Computed values

Calculations on Na₂In₂GeSe₆ [#9] with r2SCAN yield a V/N of 29.4 Å3/atom. Measurements on it find a volume of 28.33 Å³/atom (293 K, diffraction).